Calculated properties

2H-gallium antimonide / PBEsol+D4 / volume 27.8 Å3/atom
SmS (samarium monosulfide) (Fm-3m) / GGA-PBEsol / volume 23.0 Å3/atom [experiment: volume = 23.15 Å³/atom (diffraction)]
ordered Hf0.5Ti0.5GeSi (C2), (001) biaxial strain, ε = +2.4% / MACE-MPA-0 (machine-learned potential) / volume 16.6 Å3/atom
ordered Sn0.375Si0.625 (C2/c) / GFN1-xTB (tight binding) / volume 25.5 Å3/atom
ordered Ga0.5Al0.5N (P3m1) / GGA-PBE / volume 11.2 Å3/atom
BBe2F2O3Rb (R32), (0001) biaxial strain, ε = -2.4% / GGA-PBEsol / volume 12.3 Å3/atom [experiment: unstrained BBe2F2O3Rb (R32): volume = 12.53 Å³/atom (293 K, diffraction)]
MoN2Ti (P3m1), (10-10) biaxial strain, ε = -3% / PET-MAD-S 1.6 (machine-learned potential) / volume 9.6 Å3/atom
AuGaTe2 (P3m1), (0001) biaxial strain, ε = +2% / PET-MAD-S 1.6 (machine-learned potential) / volume 31.7 Å3/atom
Au10CdSn (C2), (001) biaxial strain, ε = +0.75% / GGA-PBEsol / volume 17.9 Å3/atom
In (indium) (Pm-3m) / MACE-MPA-0 (machine-learned potential) / volume 29.3 Å3/atom [experiment: In (I4/mmm): volume = 25.49 Å³/atom (diffraction)]
TiSiO4 (Cmmm), -1% uniaxial strain along [001] / DFT-LDA / volume 8.8 Å3/atom
4H-silicon carbide, (11-20) biaxial strain, ε = +1% / GGA-PBEsol / volume 10.5 Å3/atom [experiment: unstrained SiC (R3m): volume = 10.36 Å³/atom (diffraction)]
BaPbTi2O6 (P4/mmm), -1% biaxial strain in the (110) plane / GGA-PBEsol / volume 12.2 Å3/atom
cubic SZO (Pm-3m), at a pressure of 2.5 GPa / rigid-ion Morse (force field) / volume 14.2 Å3/atom [experiment: SrZrO3 (Pnma) at ambient pressure: volume = 13.79 Å³/atom (diffraction)]
InTi (P4/mmm) / GGA-PBE / volume 19.4 Å3/atom
MoSeTe (P63mc) / r2SCAN+rVV10 / volume 23.0 Å3/atom